Within r²SCAN, β-tridymite-type beryllium fluoride is found to have a cell volume per atom of 15.1 Å^3/atom. In the lab, BeF2 (P6222) shows a volume of 12.43 Å³/atom (diffraction). Within r²SCAN+U+rVV10, Mn4NCl5 (C222) is found to have a cell volume per atom of 22.4 Å^3/atom. La7Os4C9 (C2/m) was studied in r²SCAN, where its cell volume per atom equals 18.3 Å^3/atom. cobalt disilicide (CoSi2) (I41/acd) was studied in r²SCAN, where its cell volume per atom equals 12.2 Å^3/atom. Measurements on CoSi2 (Fm-3m) find a volume of 12.87 Å³/atom (diffraction). CdAl2SiAs4 (I-42m) was studied in r²SCAN+rVV10, where its cell volume per atom equals 23.1 Å^3/atom. Hg2TeAt2 (P3) was studied in r²SCAN+rVV10, where its cell volume per atom equals 42.4 Å^3/atom. Within r²SCAN, KCoCrF6 (F-43m) is found to have a cell volume per atom of 13.6 Å^3/atom. Within r²SCAN, Y3Fe2S8 (R-3m) is found to have a cell volume per atom of 24.0 Å^3/atom. KAuSe (Cmcm) was studied in r²SCAN, where its cell volume per atom equals 30.0 Å^3/atom. Experiment gives it a volume of 29.27 Å³/atom (diffraction). Within r²SCAN+rVV10, LiHoS2 (R-3m) is found to have a cell volume per atom of 19.8 Å^3/atom. Within r²SCAN, Ba2FeN3 (Cmce) is found to have a cell volume per atom of 17.9 Å^3/atom. Ac2O2(CN2) (Cmce) was studied in PBE, where its cell volume per atom equals 16.5 Å^3/atom. Within PBE, Co3Ni3Pt2 (R-3m) is found to have a cell volume per atom of 12.3 Å^3/atom. Within r²SCAN+D3, La2IrI2 (R-3m) is found to have a cell volume per atom of 34.6 Å^3/atom. Within r²SCAN+rVV10, Ba3LaAcSb2Se3 (R3m) is found to have a cell volume per atom of 36.6 Å^3/atom. Rb2LiCuBr4 (Fddd) was studied in PBE, where its cell volume per atom equals 33.0 Å^3/atom.